First-principles data

Formula  Space group  System  Method  Remark  Result  expt.
hexagonal AuCuFe2O4  P-6m2  -2.4% (0001) biaxial strain  PBEsol  doubtful: it relaxed to a cell whose proportions differ from the given one's by over 8%  electronic DOS in a window of about ±0.2 eV centered on the Fermi energy 0.788 states/eV per atom; spin polarisation near the Fermi level -79.20 %; max. atomic spin moment m_s 1.096 μ_B; total energy per atom referenced to zero strain 9.901 meV atom⁻¹; average in-plane stress (σ_xx + σ_yy)/2 (tensile > 0) -6.378 GPa  -
TaW3Se6Te2  P-6m2  -  LDA  doubtful: it includes the strain energy of another functional's geometry  ΔE_f -0.49 eV atom⁻¹  -
rhombohedral Hf3Sn2O10  R-3m  -  PBEsol  -  volume per atom 10.7 Å³ per atom  -
tetragonal silica  I41/amd  uniaxially strained by -1% along [100]  HSE06  -  calculated lowest direct band-gap energy E_dir 7.496 eV  unstrained SiO2 (P42/mnm): optical gap 8.75 eV (single crystal, 290 K, optical absorption threshold)
rhombohedral PdPbF6  R-3m  -  r²SCANh  -  volume per atom 13.3 Å³ per atom  -
hexagonal Mn5Ni  P-62m  -  r²SCAN+rVV10  -  ΔE_f 0.39 eV atom⁻¹  -
tetragonal TiIr  -  under +1.8% shear between [001] and [100]  N12  -  electronic DOS in a window of about ±0.2 eV centered on the Fermi energy 1.024 states/eV per atom; avg. Fermi velocity v_F 4.133 10⁵ m/s; total energy per atom referenced to zero strain 1.026 meV atom⁻¹; shear stress component 1.266 GPa  -
tetragonal NbIrAgAl  P42/mmc  -  PET-OMat-S (machine-learned potential)  -  isotropic shear modulus μ (Hill approximation) 35.72 GPa; aggregate Young's modulus Y (VRH) 100.4 GPa; second-order elastic constant C11 291.6 GPa; second-order elastic constant C12 77.10 GPa; second-order elastic constant C13 152.2 GPa; second-order elastic constant C33 255.0 GPa  -
tetragonal Hf3Ga2  P4/mbm  -  WC  -  electronic DOS in a window of about ±0.2 eV centered on the Fermi energy 1.045 states/eV per atom  -
huntite-type YAl3B4O12  -  at 16 GPa  r2SCAN  -  calculated energy band gap 6.27 eV  YAl3B4O12 (R32) at ambient pressure: optical gap 7.29 eV (vacuum-ultraviolet transmission cutoff)
triclinic CsRbAs2O5  P1  -  MS-PBEl  doubtful  hole eff. mass (directional harmonic avg.) 4.059 m_0  -
monoclinic Ti2V2Si2C  Cm  at 3 GPa  r2SCAN  -  lattice parameter a 9.953 Å; lattice parameter b 2.971 Å; c-axis lattice parameter 7.212 Å; D_calc 4.842 g/cc; average nearest-neighbor distance ⟨d_NN⟩ 2.157 Å; shortest Si–X distance (X in the first shell) 2.436 Å  -
monoclinic Sr2GeO2Te2  C2/m  -  HSE06  -  calculated energy band gap 1.24 eV  -
tetragonal ErSb2O4Cl  P4/mmm  -  PBEsol  -  max. atomic spin moment m_s 2.833 μ_B  -
ScGa3C3  P63/mmc  -  HSE12s  -  calculated energy band gap 1.12 eV  -
L21-TiNi2Al  -  +1.6% (001) biaxial strain  LAK  -  volume per atom 13.1 Å³ per atom  -
tetragonal Ca3ScAu4  P4/mmm  -4.5% (001) biaxial strain  r2SCAN  -  lattice parameter a 3.367 Å; c-axis lattice parameter 15.15 Å; D_calc 9.211 g/cc; average nearest-neighbor distance ⟨d_NN⟩ 3.000 Å; shortest Au–X distance (X in the first shell) 2.863 Å; d_max from Au to its first coordination shell 3.180 Å  -
tetragonal TiPt2Al5  I4/mmm  uniaxially strained by +2.4% along [100]  r2SCAN  -  electronic DOS in a window of about ±0.2 eV centered on the Fermi energy 0.282 states/eV per atom; total energy per atom referenced to zero strain 4.778 meV atom⁻¹; axial stress under uniaxial loading (tensile positive) 4.242 GPa  -
ordered MoSSe0.5Te0.5  -  2D form  PBEsol  doubtful  ionization energy 5.68 eV  -
monoclinic Sn2HfF8  C2/m  -  evGW0@r²SCAN  -  calculated energy band gap 6.74 eV  -
rhombohedral NaLiGeTeO6  R3  +2% (0001) biaxial strain  GLLB-SC  -  calculated lowest direct band-gap energy E_dir 5.812 eV  -
Pt3Cu3Ga2  Pmmm  -  PET-OMat-S (machine-learned potential)  without LO-TO splitting  highest-frequency Γ mode without LO–TO splitting 205 1/cm  -
AuSbAs  P213  -  r2SCAN  -  spectral reflectance at 589 nm 60.17 %; refractive index at 589 nm 3.842; optical extinction coefficient at a wavelength of 589 nm 3.891; refractive index at 193 nm 1.138; optical extinction coefficient at a wavelength of 193 nm 2.003  -
Au5Ni2  I4/mmm  at 2 GPa  PBEsol  -  calculated energy band gap 0.00 eV  -